DFT results

| Crystal | Symmetry | Case | Theory | Remark | Result | expt. |
|---|---|---|---|---|---|---|
| Na2NiCl4 | Pbam | - | PET-OMat-S (machine-learned potential) | - | GH 14.15 GPa; VRH Young's modulus 36.39 GPa; max. Γ phonon freq. (computed cell) 256.6 cm-1; Poisson's ratio from the Hill-averaged bulk and shear moduli 0.286; polycrystalline longitudinal elastic wave velocity vl 4.180 km/s; polycrystalline transverse sound velocity 2.289 km/s | - |
| CsRbZrF6 | P3m1 | - | PW91 | - | GH 12.91 GPa; VRH Young's modulus 33.81 GPa; max. Γ phonon freq. (computed cell) 560.6 cm-1; mixing enthalpy with respect to P-3m1 Cs2ZrF6 and P-3m1 Rb2ZrF6 4.259 meV atom⁻¹; Poisson's ratio from the Hill-averaged bulk and shear moduli 0.309; polycrystalline longitudinal elastic wave velocity vl 3.345 km/s | - |
| InAl2P2As | P3m1 | As-site Si, 1-in-9 replacement | r2SCAN+D3(BJ)-ATM | doubtful | total spin magnetic moment of the cell 0.500 μ_B; maximum local spin moment 0.057 μ_B | - |
| LaYSc2O6 | R3 | neutral O interstitial, 30-site supercell, all Δμ = 0 relative to the elemental phases | MACE-MPA-0 (machine-learned potential) | - | defect formation enthalpy ΔHf 0.39 eV | - |
| PbSe (lead monoselenide) | Cmcm | - | r²SCAN | doubtful: it includes the strain energy of another functional's geometry | ΔEf -0.64 eV per atom | PbSe (Fm-3m): formation enthalpy -0.533 eV/atom (298 K) |
| TiTaNb2C4 | P4mm | - | GGA-PBEsol | - | ΔEf -0.74 eV per atom | - |
| β-trisilicon tetranitride | P6_3/m | N-site O (site 2 of 2), 12.5% O-doped | revPBE | - | calculated largest energy gap near the Fermi level 3.917 eV; calculated HOMO-LUMO gap 0.000 eV | undoped Si3N4 (amorphous): band gap 5.0 eV (298 K) |
| tungstenite (tungsten(IV) sulfide) | P6_3/mmc | sheet, 1 ML | LDA | - | ΔEf -1.01 eV per atom | - |
| AuCuSn2 | Imm2 | - | LDA | - | mean density of states in a window of roughly ±0.2 eV centred on EF 0.310 states/eV per atom | - |
| YAuPb | F-43m | (110) surface, 11.9 Å film | r²SCAN | doubtful: it includes the strain energy of another functional's geometry | E_surf 1.14 J/m2 | - |
| GaSb (gallium(III) antimonide) | P3m1 | neutral Ga vacancy, 36-atom supercell | r2SCAN+D4 | - | calculated largest energy gap near the Fermi level 0.302 eV; calculated HOMO-LUMO gap 0.000 eV | undoped GaSb (zincblende, F-43m): band gap 0.75 eV (300 K, direct) |
| LaTe3 (lanthanum tritelluride) | Cmcm | sheet, 1 ML | PBE+D3(BJ) | - | ΔEf -1.03 eV per atom | - |
| GaAlNP | R3m | (11-20) facet, 8.7 Å thick film | PBE+D4 | - | CBM depth below vacuum 4.40 eV | - |
| rock salt yttrium monoarsenide | - | neutral Li at an interstitial site, Y-rich case, periodic cell with 32 atoms | SevenNet-0 (machine-learned potential) | - | defect formation enthalpy ΔHf 0.25 eV | - |
| Sn4Pt4S8Te7Se | P3m1 | - | PBE+D3(BJ) | - | volume 22.7 Å^3/atom | - |
| K4NaAgCl6 | Cmmm | - | GGA-PBE | - | mean Ag–neighbor distance (6 nearest neighbors) 2.980 Å | - |
| LiBGeO4 | I-4 | (100) facet, 4.5 Å thick film | GGA-PBEsol | - | calculated E_gap 2.24 eV | - |
| HfZrO4 (hafnium zirconate) | Pmmn | (100) facet, 5.4 Å thick film | PBE0@PBE | - | CBM depth below vacuum 1.16 eV | - |
| BaAlSi | P-6m2 | (11-20) facet, 10.7 Å thick film | r²SCAN | - | mean density of states in a window of roughly ±0.2 eV centred on EF 0.545 states/eV per atom | - |
| Sc5AlN6 | C2/m | (100) facet, 6.7 Å thick film | LDA | - | CBM depth below vacuum 3.33 eV | - |
| NbOI2 (niobium oxydiiodide) | P1 | neutral Nb vacancy, 32-site supercell, all Δμ = 0 relative to the elemental phases | LDA | doubtful: it includes the strain energy of another functional's geometry | defect formation enthalpy ΔHf 6.16 eV | - |
| CdHgSSe | R3m | (11-20) facet, 4.2 Å thick film | r²SCAN | - | calculated direct gap Eg,dir 1.839 eV | - |
| Ga2AlNP2 | Imm2 | neutral P interstitial, 30-atom cell | mBJ | - | total spin magnetic moment of the cell 1 μ_B; maximum local spin moment 0.287 μ_B | - |
| In2GaAsP2 | Cc | - | r²SCAN | - | unit-cell parameter a 7.131 Å; lattice parameter b 12.36 Å; c-axis lattice parameter 7.092 Å; D_calc 4.908 g cm⁻³; mean nearest-neighbor separation 2.447 Å; lattice angle β of the conventional cell 109.2 ° | - |
| TaNbCo3Ga | P-6m2 | - | GGA-PBEsol | - | mean density of states in a window of roughly ±0.4 eV centred on EF 1.292 states/eV per atom | - |
| cubic calcium difluoride | - | F-site S, 1-in-16 replacement | optB88-vdW | - | energy of substitution 7.49 eV | - |
| WTe2 | - | sheet | GGA-PBE | doubtful | electron work function 4.55 eV | - |
| CrB-type YbSi | - | - | GGA-PBEsol | doubtful: the average over energy may be far from the value at the Fermi level itself, and can even change the other way | mean density of states in a window of roughly ±0.4 eV centred on EF 6.067 states/eV per atom | - |
| Ge3C | P-4m2 | Ge-site Ga (site 2 of 4), 4.17% Ga-doped | GGA-PBEsol | - | unit-cell parameter a 3.596 Å; c-axis lattice parameter 10.43 Å; mean dopant-site bond length (CN = 4) 2.131 Å; ΔV_atom/V_atom 0.007 % | - |
| TaNbN | P31m | neutral Nb vacancy, 27-atom supercell | r²SCAN | - | mean radial displacement of the defect's first coordination shell (positive outward) 0.056 Å; maximum host-atom displacement 0.144 Å | - |
| MgO (magnesium monoxide) | - | (001) film, ~8 Å thick, outermost Mg replaced by Zn | r²SCAN | - | ionization potential 5.00 eV | - |
| zinc blende cadmium(II) telluride | F-43m | - | PBEsol+D3(BJ) | - | volume 33.5 Å^3/atom | volume 34.01 Å³/atom (diffraction) |